Computed values

vdW-DF-cx gives CoCuSn$_8$ (C222) a cell volume per atom of 23.3 Å^3/atom.

MACE-MPA-0 (machine-learned potential) gives lutetium tantalate (Pc) a cell volume per atom of 12.3 Å^3/atom. Experimentally, LuTaO4 (P2/c) has a volume of 11.92 Å³/atom (diffraction).

DFT (LDA) gives TaTiW$_5$Mo (R3m) a cell volume per atom of 15.5 Å^3/atom.

DFT (PBE) gives C15 ZrIr$_2$ a cell volume per atom of 17.0 Å^3/atom. In the lab, it shows a volume of 16.61 Å³/atom (diffraction).